compound	symmetry	case	theory	remark	result	measured
EuCu	Pnma	-	r2SCAN	-	shear modulus G 18 GPa; Young's modulus 46 GPa	-
In5RhMg2	P4/mmm, #123	-	r2SCAN	the magnetic order is undecided	highest magnetic moment on any atom 0.22 μB; J_s 0.01 T; absolute DOS spin polarization at E_F 5 %; min(E_non-FM) − E_FM 1 meV per magnetic atom	-
Zn4Cd8Mg4OTe15	P1, #1	-	HSEsol	-	magnetic moment per atom 0.00 μB/atom	-
Al2Ca4Si2O11	C2, #5	neutral V_O, oxygen-rich environment	PBE0	-	formation enthalpy 5.51 eV	-
AlMg4Sc3	Immm, #71	-	r2SCAN	-	ΔH_f -0.14 eV/atom	-
Nb3Sc2Si3(100) surface	Amm2, #38	-	r2SCAN	-	surface formation energy 1.99 J m⁻²	-
BiCuTe2	Pnma	-	HSE06 with spin-orbit coupling	-	E_g,dir − E_g (HSE06+SOC) 0.12 eV; spin–orbit lowering of the HSE06 gap E_g 0.30 eV	-
Zn3As2O6	Pbam, #55	-	r2SCAN	-	volume per atom 15.7 Å³/atom	volume 15.58 Å³/atom (diffraction)
Rb16Fe15PtF48	Fmmm	-	r2SCAN+U	-	ΔH_f -2.72 eV/atom	-
AuAgSe	C2/m, #12	-	r2SCAN	-	D_calc 9.24 g/cm^3; formation energy ΔE_cp relative to the most competing phases 6 meV per atom; energy of cohesion 3.05 eV/atom; N(E_F) 0.06 per eV per atom	-
Cd2Si2As3P	C2, #5	-	HSE06	-	calculated minimum direct energy gap 1.74 eV; calculated band gap including spin-orbit coupling 1.70 eV	-
Ti(CO3)2	P21/c	-	r2SCAN	-	electron effective mass in the lightest direction 0.85 m_0; maximum directional electron effective mass 1.62 m_0; electron density-of-states effective mass 1.00 m_0; energy separation to the next conduction band at the CBM 0.75 eV; smallest splitting between the lowest and next conduction bands near the conduction band minimum 0.66 eV; energy separation between the CBM and the opposite-spin conduction band edge 0.00 eV	-
double perovskite Ba2NaIO6	-	-	the study of doping limits (r2SCAN, against HSE06's band edges)	-	VBM-referenced Fermi energy at the hole-doping limit 0.86 eV	-
AlTa3N(023) surface	Cmcm, #63	-	r2SCAN	-	surface formation energy 2.46 J m⁻²	-
TaCd3Hg8Te8S4	Cm, #8	-	r2SCAN+rVV10	-	volume per atom 31.5 Å³/atom	-
Ti3Ta2B6	Cmmm	-	r2SCAN	-	bulk modulus B_0 260 GPa	-
AuIn24As7Se48	P1	-	r2SCAN+rVV10	-	ΔH_f -0.49 eV/atom	-
CoCuO2	P6_3/mmc, #194	-	r2SCAN+U+rVV10	-	bulk modulus B_0 210 GPa	-
MnHfGe	P-62m, #189	-	r2SCAN	-	bulk modulus B_0 125 GPa	-
Mg2NiZn3	R-3m	-	r2SCAN+rVV10	-	magnetic moment per atom 0.00 μB/atom	-
SrHfB2O6	R-3, #148	-	r2SCAN	-	volume per atom 12.1 Å³/atom	-
P4S7	P21/c	-	r2SCAN+rVV10	-	bulk modulus B_0 12 GPa	-
Sr2O2F2	C2/m, #12	-	HSE06	-	calculated E_g 5.03 eV	-
LaPd5Ge3	Cmcm	-	r2SCAN	-	magnetic moment per atom 0.00 μB/atom	-